With PBEsol, we obtain for MgSn$_{5}$S$_{6}$ (C2/m, monoclinic) a volume of 23 Å³/atom.
With LDA+U, we obtain for monoclinic MnC2N2S2 (C2/m) (spins parallel) a volume of 17 Å³/atom. Measurements on MnC2N2S2 (C2/m) find a volume of 18.02 Å³/atom (2 K, diffraction).
Calculations on Nb3Mo2VC2N4 (Cm) with HSE06 yield a volume of 10 Å³/atom.
With r2SCAN, we obtain for alpha-ThSi2-type LaSi$_{2}$ a volume of 22 Å³/atom.
Calculations on ordered Be$_{3}$Cd$_{0.5}$Hg$_{0.5}$Te$_{4}$ (F$\bar{4}$3m, cubic) with MACE-MPA-0 (machine-learned potential) yield a volume of 26 Å³/atom.
Calculations on Au$_{6}$BBi$_{2}$ (Fm$\bar{3}$m, cubic) with HSE06 yield a volume of 19 Å³/atom.
With HSE06+D3, we obtain for In5Ga3Se7S (P3m1) (at 2 GPa) a volume of 26 Å³/atom.
Calculations on Cs2KSnOF5 (I4mm) with PBEsol yield a volume of 19 Å³/atom.
Calculations on Cd$_{5}$ZnS$_{3}$Se$_{3}$ (P3m1, trigonal) (-2.25% biaxial strain parallel to (10$\bar{1}$0)) with r2SCAN yield a volume of 26 Å³/atom.
Calculations on Lu$_{4}$CO$_{3}$ (Cmmm, orthorhombic) with SevenNet-0 (machine-learned potential) yield a volume of 13 Å³/atom.
Calculations on CsMnSb (P4/nmm, tetragonal) with SCAN yield a volume of 34 Å³/atom.
Calculations on CuFeO$_{2}$ (C2/m, monoclinic) with vdW-DF-cx yield a volume of 11 Å³/atom. Experimentally, CuFeO2 (R-3m) has a volume of 11.41 Å³/atom (diffraction).
Calculations on Ta$_{6}$Mo (I4/mmm, tetragonal) (-3% biaxial strain parallel to (110)) with r2SCAN yield a volume of 17 Å³/atom.
Calculations on Sr$_{3}$Zn$_{2}$Sn$_{2}$ (Immm, orthorhombic) (+1.5% biaxial strain parallel to (001)) with BEEF-vdW yield a volume of 33 Å³/atom.
Calculations on ordered InAs$_{0.4}$P$_{0.4}$Sb$_{0.2}$ (P1, triclinic) (P1 ordering, 67% unlike pairs) with PBEsol yield a volume of 28 Å³/atom.
With r2SCAN, we obtain for CsKTeF$_{6}$ (P312, trigonal) a volume of 24 Å³/atom.
Calculations on BaCu$_{4}$Se$_{3}$ (Cmcm, orthorhombic) with PBEsol yield a volume of 19 Å³/atom.
With PBEsol, we obtain for ZrNi$_{2}$Si$_{2}$ (I4/mmm, tetragonal) (-2% biaxial strain parallel to (100)) a volume of 13 Å³/atom. In experiments on unstrained ZrNi2Si2 (I4/mmm), the volume is 13.61 Å³/atom (diffraction).
Calculations on Sc$_{5}$Ag$_{4}$Zn (P4/mmm, tetragonal) with r²SCAN-L yield a volume of 20 Å³/atom.
With r2SCAN, we obtain for ordered In$_{0.25}$Al$_{0.75}$As$_{0.75}$P$_{0.25}$ (Amm2, orthorhombic) a volume of 24 Å³/atom.
Calculations on NaGaTe2 (P-4m2) (-0.5% biaxial strain in the (001) plane) with r2SCAN yield a volume of 34 Å³/atom.
Calculations on Cd2Sn2PSb3 (C2) (-2.4% biaxial strain in the (001) plane) with PBEsol yield a volume of 31 Å³/atom.
Calculations on Ru5Pt2Si2Ge2 (P3m1) (at 5 GPa) with r2SCAN yield a volume of 15 Å³/atom.
Calculations on KGe$_{6}$ (Cmcm, orthorhombic) with r2SCAN yield a volume of 23 Å³/atom.